Computed values

PBE+D3 gives CrBr3 [R-3] (remark: D3 may have made this false) a magnetic moment of 0.75 μ_B/atom. When CrBr3 (R-3) is measured, the saturation moment per atom is 0.7125 μB (single crystal, 2 K, magnetometry).

DD-r2SCANH with spin-orbit coupling predicts that NaGe3P3 [Pmc21] (structure from r2SCAN relaxation) has a calculated smallest direct gap of 2.25 eV.